DFT results

At the MGGAC level, B7NP6 [I-4m2] (-3.6% uniaxial strain along [001]) shows a calculated E_g^dir of 0.919 eV.
According to EAM (force field), FePtPdNi₅ [#123] has a single-crystal elastic constant C44 of 100.6 GPa, a Poisson's ratio ν_H in the Hill approximation of 0.365, a v_L (polycrystal) of 4.502 km/s, an isotropic aggregate V_S of 2.074 km/s and a θ_D^el of 305.4 K.
At the HSE06 level, Al2Co [P4/mmm] shows a volume of 14.4 Å³ per atom.
According to r²SCAN, MgCdS2 [R3m] (-0.5% uniaxial strain along [0001]) has a volume of 23.9 Å³ per atom.
At the PET-OMat-S (machine-learned potential) level, HgAl4Sb4S [R3m] shows a volume of 29.6 Å³ per atom.
At the HSE06 level, Tl₄SiGe₃P₄ [#8] (using the Al₄SiGe₃P₄ cell parameters) shows a calculated E_g^dir of 0.754 eV.
According to PET-OMAD-S+D3(BJ) (machine-learned potential), ordered WS₀.₇₅Se₁.₂₅ [#156] ((0001) biaxial strain, ε = -2.4%) (remark: without LO-TO splitting) has a maximum zone-center phonon frequency (no LO-TO splitting) of 430 cm-1.
According to HSE06, BaTiMnAs2O [Pmmm] has a calculated electronic band gap of 0.00 eV.
According to rev-vdW-DF2, silicon(IV) selenide [#136] has a volume of 21.6 Å³ per atom. Experimentally, SiSe2 (Ibam) has a volume of 28.25 Å³/atom (diffraction).
At the PBEsol level, CaHgF₄ [#123] shows a calculated electronic band gap of 2.31 eV.
According to LAK, Ta₂Ag [#139] has a density of states N(E) averaged over approximately E_F ± 0.2 eV of 0.576 states/eV per atom and an average Fermi velocity of 5.540 10⁵ m/s.
According to HSE06, YNi₂Zn₄ [#139] has a formation energy of -0.26 eV/atom.
According to HSE06, In₂AlP₂Sb [#8] has a calculated E_g^dir of 1.124 eV.
At the r2SCAN+rVV10 level, Ga₃AlPBi₂As [#25] (remark: doubtful: it includes the strain energy of another functional's geometry) shows a formation energy of -0.16 eV/atom.
At the vdW-DF level, RuPtZnAl [F-43m] shows a density of states N(E) averaged over approximately E_F ± 0.2 eV of 0.331 states/eV per atom and an average Fermi velocity of 7.151 10⁵ m/s.
At the vdW-DF-cx level, La₂Pd₂GeAs [#187] (remark: doubtful: it includes the strain energy of another functional's geometry) shows a formation energy of -1.09 eV/atom.